DFT results

CuInTe2 [R-3m] by PET-OMat-S (machine-learned potential) => V/N 25 Å3/atom [experiment: CuInTe2 (I-42d): volume = 29.33 Å³/atom (diffraction)]
Ti2CaS4 [I41/amd, #141] by PET-OMat-S (machine-learned potential) => V/N 20 Å3/atom
BaSrTi2O6 (BST 50/50) [Amm2, #38] by PBEsol => V/N 12 Å3/atom
Zn2Hg3CdO6 [P3m1, #156] by r2SCAN => V/N 15 Å3/atom
MgZn3O4 [P3m1], -1% biaxial strain in the (0001) plane by PBEsol => V/N 12 Å3/atom
Si3GeSn2 [Imm2, #44] by PET-OMAD-S (machine-learned potential) => V/N 25 Å3/atom
InGa3O6 [R32] by SevenNet-l3i5 (machine-learned potential) => V/N 11 Å3/atom
VScCa2O6 [I4/m, #87] by CHGNet 0.3.0+D3(BJ) (machine-learned potential) => V/N 12 Å3/atom